First-principles data

With WC, we obtain for Cd3SSeTe (No. 156) a density of states within about 0.2 eV of the Fermi level of 0.208 states/eV per atom.

With DFT-r2SCAN, we obtain for YNbCoAu (No. 38) (uniaxial strain ε = +0.75% along [001]) a lattice constant a of 3.971 Å, a lattice constant b of 3.375 Å, a lattice constant c of 11.24 Å, a density of 9.650 g/cm³, a mean distance to the nearest neighbour of 2.655 Å and a shortest distance from Y to its first shell of neighbours of 2.633 Å.

Calculations on LuNaH2F2 (No. 160) with PBE0@PBE yield a calculated smallest direct gap of 6.398 eV.

With PW91, we obtain for Sc2InGaS6 (P-3m1) (remark: doubtful: it includes the strain energy of another functional's geometry) a formation energy of -1.08 eV/atom.

Calculations on Sr (Fm-3m) with PET-OMat-S (machine-learned potential) yield a shear modulus (Hill average) of 5.53 GPa, a Young's modulus (Hill average) of 14.31 GPa, an elastic constant C11 of 14.27 GPa, an elastic constant C12 of 10.18 GPa, an elastic constant C44 of 10.48 GPa and a Poisson's ratio (Hill average) of 0.293. As measured, it has a shear modulus of 6.03 GPa, a Young's modulus of 15.7 GPa, a C11 of 17 GPa (from measured phonon spectra), a C12 of 12.04 GPa (from measured phonon spectra), a C44 of 9.9 GPa (from measured phonon spectra) and a Poisson's ratio of 0.28 (fcc, polycrystal, derived from measured elastic moduli).

With DFT-PBE, we obtain for TaP2SbO10 (No. 99) (remark: doubtful: it includes the strain energy of another functional's geometry) a formation energy of -1.36 eV/atom.

With DFT-PBE, we obtain for FeNbO4 (Cmmm) (remark: not the ground state; doubtful) a density of states within about 0.2 eV of the Fermi level of 0.161 states/eV per atom and a spin polarisation near the Fermi level of -32.27 %.

Calculations on BaSrZrHfO6 (No. 47) (at a pressure of 10 GPa) with PBE0@PBE yield a calculated smallest direct gap of 6.143 eV.

Calculations on In2GaN3 (P3m1) with DFT-r2SCAN yield a volume of 14.2 Å³/atom.

With DFT-PBEsol, we obtain for Fe4Ni (No. 69) ((001) in-plane biaxial strain of -1%) a net magnetic moment of 1.89 μB/atom. As measured, unstrained Fe0.8Ni0.2 (alloy) has a saturation moment per atom of 2.22 μB.

With PET-MAD-S 1.6+D3(BJ) (machine-learned potential), we obtain for Y2Se2Te (No. 119) a lowest optical phonon at the zone centre (negative if imaginary) of 22.65 cm⁻¹.

Calculations on Mg2PI (No. 160) (lattice parameters set to Mg2AsI values) with GW (G0W0@PBE) yield a calculated smallest direct gap of 2.031 eV.

Calculations on silver chromium disulfide (AgCrS2) (No. 160) ((0001) in-plane biaxial strain of -1.5%) with PET-OMat-S (machine-learned potential) yield a volume of 18.2 Å³/atom. When unstrained AgCrS2 (R3m) is measured, the volume is 18.11 Å³/atom (diffraction).

Calculations on TaAs (I41md) with MACE-MPA-0 (machine-learned potential) yield a volume of 17.5 Å³/atom.

With DFT-PBE, we obtain for TiV2WN4 (No. 25) a formation energy of -1.10 eV/atom.

Calculations on SnO (Pmn21) (-3% biaxial strain in the (010) plane) with DFT (LDA) yield a lowest optical phonon at the zone centre (negative if imaginary) of 97.35 cm⁻¹.